Simulation summary

According to DFT (r2SCAN), LuMg2SbO6 (No. 146) has an atomic volume of 11.5 Å³ per atom.

At the DFT (r2SCAN) level, SrCu3Si2 (No. 63) shows an atomic volume of 16.2 Å³ per atom.

At the PBE0 level, K8Li8Pb7TiF48 (P312) shows an atomic volume of 16.6 Å³ per atom.

At the DFT (r2SCAN) level, KCdGeAs2 (No. 2) shows an atomic volume of 26.7 Å³ per atom. Experimentally, it has a volume of 26.13 Å³/atom (173 K, diffraction).

At the DFT (r2SCAN) level, MnAl5 (No. 167) shows an atomic volume of 14.9 Å³ per atom.

At the DFT (r2SCAN) level, MgHfN2 (No. 166) (no spin) shows an atomic volume of 11.2 Å³ per atom.

According to DFT (r2SCAN), Zn8Be7AuS16 (P1) has an atomic volume of 17.4 Å³ per atom.

At the DFT-PBEsol level, Hf4NiGe4 (No. 62) shows an atomic volume of 17.0 Å³ per atom.

According to MS2, rocksalt titanium(III) nitride has an atomic volume of 9.4 Å³ per atom. As measured, TiN (Fm-3m) has a volume of 9.51 Å³/atom (diffraction).

At the DFT (r2SCAN) level, BaSn3O4 (No. 190) shows an atomic volume of 19.6 Å³ per atom.

At the DFT (r2SCAN) level, LiMgPd2 (Fm-3m) shows an atomic volume of 14.4 Å³ per atom.

At the r2SCAN+U level, dialuminium titanium pentaoxide (No. 36) shows an atomic volume of 10.2 Å³ per atom.

According to r2SCAN+rVV10, Ba3SiO (Pnma) has an atomic volume of 30.4 Å³ per atom.

According to DFT (r2SCAN), TiNb5C5 (No. 8) has an atomic volume of 12.0 Å³ per atom.

At the DFT (r2SCAN) level, Sr2VO4Cl (No. 57) shows an atomic volume of 17.7 Å³ per atom.

At the DFT (r2SCAN) level, CrHf15N8 (No. 44) shows an atomic volume of 15.1 Å³ per atom.